{"compound": "In3AsSe3", "space_group": "Cm", "system": "(001) surface", "method": "r²SCAN", "remark": "perhaps lowered by a distortion", "surface energy γ [J m-2]": 0.43}
{"compound": "PbSn7Te8", "space_group": "R3m", "method": "r2SCAN+rVV10", "cell volume per atom [Å³/atom]": 32.3}
{"compound": "Ba16Y7PdMo8O48", "space_group": "I4/mmm", "method": "r2SCAN+U", "cell volume per atom [Å³/atom]": 14.8}
{"compound": "CrTa2Re2O15", "space_group": "C2", "method": "HSE", "computed lowest direct bandgap [eV]": 2.60}
{"compound": "hexagonal HfN", "space_group": "P6_3/mmc", "method": "r²SCAN", "heat of formation [eV atom⁻¹]": -1.87, "observed": "HfN (Fm-3m): formation enthalpy -374 kJ/mol (298 K)"}
{"compound": "orthorhombic Li3Mn2TaO6", "space_group": "Fddd", "method": "r2SCAN+U", "heat of formation [eV atom⁻¹]": -2.50}
{"compound": "hexagonal NaNi2SnTe2", "space_group": "P-6m2", "method": "r²SCAN", "magnetization M [μB per atom]": 0.00}
{"compound": "orthorhombic Li2MgGeTe4", "space_group": "Pmn2_1", "method": "derived from HSE06, and from the study of doping limits (r2SCAN, against HSE06's band edges)", "width of the Fermi-level window between the doping limits [eV]": 0.62}
{"compound": "rhombohedral Sb2Te3", "space_group": "R-3m", "method": "optB88-vdW", "magnetization M [μB per atom]": 0.00}
{"compound": "Lu2Hf2O7", "space_group": "Cm", "method": "HSE", "magnetization M [μB per atom]": 0.00}
{"compound": "tetragonal Pd4AgHg3", "space_group": "P4/mmm", "method": "r²SCAN", "bulk modulus B_0 [GPa]": 132}
{"compound": "orthorhombic Mn2Pd5Sn", "space_group": "Pbam", "method": "r²SCAN", "maximum local moment m_max [Bohr magnetons]": 4.24, "saturation magnetic polarisation J_s [T]": 0.00, "magnitude of the spin polarisation P at the Fermi energy [%]": 0.00, "energy advantage of parallel spin alignment over the best alternative arrangement [meV per magnetic atom]": -5}
{"compound": "RhBiSb", "space_group": "P21/c", "method": "rev-vdW-DF2", "cell volume per atom [Å³/atom]": 23.6}
{"compound": "(010) monoclinic LiSi6N4 surface", "space_group": "Cc", "method": "r²SCAN", "ionization potential (IP) [eV]": 5.06}
{"compound": "PdTe3", "space_group": "P63mc", "method": "r2SCAN+rVV10", "bulk modulus B_0 [GPa]": 41}
{"compound": "triclinic V11S16", "space_group": "P-1", "method": "r²SCAN", "maximum local moment m_max [Bohr magnetons]": 1.84, "saturation magnetic polarisation J_s [T]": 0.23, "magnitude of the spin polarisation P at the Fermi energy [%]": 63, "energy advantage of parallel spin alignment over the best alternative arrangement [meV per magnetic atom]": -51}
{"compound": "tetragonal CaSiO3", "space_group": "I4/mcm", "method": "r²SCAN", "self-trapping energy for holes [eV]": 0.28, "depth of the hole polaron level [eV]": 1.21}
{"compound": "orthorhombic Mg5IrPt5Zn", "space_group": "Imm2", "method": "r²SCAN", "bulk modulus B_0 [GPa]": 148}
{"compound": "cubic KAg3Se2", "space_group": "Fd-3m", "method": "r²SCAN", "heat of formation [eV atom⁻¹]": -0.49}
{"compound": "monoclinic Li3BaCaPN4", "space_group": "P2_1", "method": "r²SCAN", "cell volume per atom [Å³/atom]": 13.2}
{"compound": "tetragonal CrTi2N3", "space_group": "P4/nmm", "method": "r²SCAN", "heat of formation [eV atom⁻¹]": -1.56}
{"compound": "tetragonal ordered Ga0.25Al0.75N", "space_group": "I-42m", "system": "lithium at an interstitial site", "method": "a hydrogen-like model (on r2SCAN's band mass)", "remark": "a hydrogen-like estimate", "donor depth below E_c [eV]": 0.08, "deepest defect level measured from the nearest band edge [eV]": 0.08}
{"compound": "(1-21) triclinic Ba2Sr3O(O2)4 surface", "space_group": "P1", "method": "r²SCAN", "surface energy γ [J m-2]": 0.38}
{"compound": "rhombohedral K27Li5Si32", "space_group": "R3", "system": "spin-paired calculation", "method": "r2SCAN+rVV10", "cell volume per atom [Å³/atom]": 29.8}
{"compound": "trirutile-type MnSb2O6", "method": "HSE", "maximum local moment m_max [Bohr magnetons]": 4.20, "saturation magnetic polarisation J_s [T]": 0.00, "energy advantage of parallel spin alignment over the best alternative arrangement [meV per magnetic atom]": -5, "observed": "MnSb2O6 (P321): ordered moment 4.6 μB (for Mn, at 2.6 K, by neutron diffraction, on a powder); MnSb2O6 (trigonal chiral layered, P321): saturation moment per atom 0.5444 μB (powder, in a saturating field, 2.4 K, pulsed-field magnetisation)"}
{"compound": "trigonal Ag2Al3C", "space_group": "P-3m1", "method": "r²SCAN", "magnetization M [μB per atom]": 0.00}
{"compound": "monoclinic Ba7Fe8PdAs16O44", "space_group": "Pm", "method": "r2SCAN+U", "modulus of elasticity in shear [GPa]": 33, "Young's modulus E [GPa]": 84}
{"compound": "Ba2ZnTeF4", "space_group": "Amm2", "method": "r²SCAN", "ρ_calc [g/cm³]": 5.57, "decomposition energy ΔE_d (compound minus competing phases) [meV/atom]": 122, "E_coh per atom [eV atom⁻¹]": 4.57}
{"compound": "B1 SrO", "method": "an optimally tuned hybrid with spin-orbit coupling", "computed energy gap [eV]": 5.72, "observed": "band gap 5.7 eV"}
{"compound": "CdI2-type ZrTe2", "method": "r2SCAN+D4", "cell volume per atom [Å³/atom]": 31.5}
{"compound": "monoclinic Sc2Ir3Al9", "space_group": "C2/c", "method": "r2SCAN, quasi-harmonic to first order", "direction-averaged linear expansion coefficient α_L(300 K) computed with the r2SCAN functional [10⁻⁶/K]": 8.3, "mean linear CTE (300–1000 K, r2SCAN) [10⁻⁶/K]": 9.2, "Grüneisen γ (300 K, r²SCAN)": 1.54, "constant-volume thermal pressure coefficient at 300 K from the r2SCAN functional [MPa/K]": 3.54}
{"compound": "trigonal KCa2Zn2C6Cl", "space_group": "P3m1", "method": "r2SCAN+rVV10", "modulus of elasticity in shear [GPa]": 43, "Young's modulus E [GPa]": 108}